First-principles data

| compound | space group | lab value | method | remark | computed E_gap [eV] |
|---|---|---|---|---|---|
| MnGa2S4 | P-3m1 | MnGa2S4 (I-4): band gap = 3.75 eV (single crystal, along c, spectroscopic ellipsometry) | rVV10+SOC | not the ground state | 0.00 |